First-principles data

Compound  Symmetry  Case  measured  Functional  Remark  Result
gallia (Ga2O3)  R-3, No. 148  P = 9 GPa  Ga2O3 (C2/m) at ambient pressure: volume = 10.44 Å³/atom (273 K, diffraction)  PET-OMat-S+D3(BJ) (machine-learned potential)  -  cell volume per atom 9.9 Å³/atom
BaSr3Mg2As2P2  Cm, No. 8  -  -  r²SCAN+D3(BJ)  doubtful: it includes the strain energy of another functional's geometry  energy relative to the composition-weighted average of BaSr3Mg2As4 and BaSr3Mg2P4 in their Cm forms -3.829 meV per atom
aluminium monotelluride (AlTe)  Fm-3m, No. 225  -  -  rev-vdW-DF2  -  near-Fermi-level density of states (DOS, window half-width ≈ 0.2 eV) 0.441 states/eV per atom; Fermi velocity averaged over the Fermi surface 9.933 10⁵ m/s; ΔE relative to R3m 130.5 meV per atom
RbK2ScCl6  R-3  +1.5% uniaxial strain along [11-20], other dimensions held  -  r²SCAN  -  minimum optical phonon frequency ω_min at the Γ point (imaginary modes negative) 58.05 1/cm; ε∞ (isotropic average) 2.425; long-wavelength refractive index n∞ averaged over polarisation directions 1.557
Na2GeCl4  Cmmm, No. 65  -  -  HISS  -  hole eff. mass (directional harmonic avg.) 2.258 m0; Hill shear modulus 10.40 GPa; Young's modulus E in the Hill approximation 25.99 GPa; maximum phonon frequency at Γ (simulation cell) 224.2 1/cm; Voigt-Reuss-Hill Poisson ratio ν_VRH 0.249; polycrystalline longitudinal elastic wave velocity vl 3.605 km/s
B4AsP3  P-43m, No. 215  -  -  r²SCAN  -  crystallographic density Dx 3.613 g/cm^3; average distance from each atom to its closest neighbor 1.982 Å; lattice parameter a 4.595 Å; mean interatomic distance between phosphorus and its 4 nearest neighbouring atoms 1.973 Å; mean interatomic distance between arsenic and its 4 nearest neighbouring atoms 2.040 Å
NiRhAl2  Fm-3m, No. 225  -  -  GGA-PBEsol  -  formation energy -0.83 eV per atom
zincblende beryllia  -  -  BeO (P63mc): volume = 6.90 Å³/atom (diffraction)  AFQMC  -  cell volume per atom 6.9 Å³/atom
CdPb2As2  R-3m  on the lattice of CdSn2As2  -  rVV10  -  near-Fermi-level density of states (DOS, window half-width ≈ 0.2 eV) 0.285 states/eV per atom
TiMo7  Im-3m, No. 229  -  -  GGA-PBEsol  -  resistivity ρ at 300 K 5.3 μΩ·cm
HfPtNiZn  F-43m, No. 216  -  -  PBEsol+DMFT  -  max. long-lived d moment (PM state) 0.106 μ_B; maximum short-time (τ = 0) d-shell moment 0.998 μ_B; quasi-particle mass in units of the bare band mass 1.188
HfTiSi2  Pmn21  -  -  HSE06  -  near-Fermi-level density of states (DOS, window half-width ≈ 0.2 eV) 0.189 states/eV per atom
LaPdCo4  Cmmm, No. 65  -  -  r²SCAN  -  formation energy -0.20 eV per atom
ordered ScSe0.5S0.5  R-3m, No. 166  -  -  RPA@r²SCAN  -  formation energy -1.95 eV per atom
In2Al2NP3  Pmm2, No. 25  ε_[010] = -3%, uniaxial  -  PET-OMAD-S (machine-learned potential)  without LO-TO splitting  highest Γ-point phonon frequency 639 1/cm
HgCdSTe  R3m, No. 160  -  -  LDA  -  formation energy -0.33 eV per atom